Simulation summary

Crystal; Symmetry; System; experimental value; Method; Atomic volume [Å^3/atom]
zinc blende cadmium selenide; -; -1.2% biaxial strain in the (110) plane; unstrained CdSe (P63mc): volume 28.05 Å³/atom (diffraction); PET-OMAD-S (machine-learned potential); 27.8
titanium digermanide (TiGe2); I4/mmm; -; TiGe2 (Fddd): volume 15.97 Å³/atom (diffraction); r2SCAN meta-GGA; 16.1
KScSe2; R-3m; -; -; mBEEF; 26.6
α-silver aluminate; -; +1.6% biaxial strain in the (10-10) plane; unstrained AgAlO2 (P63/mmc): volume 11.09 Å³/atom (diffraction); r2SCAN meta-GGA; 11.3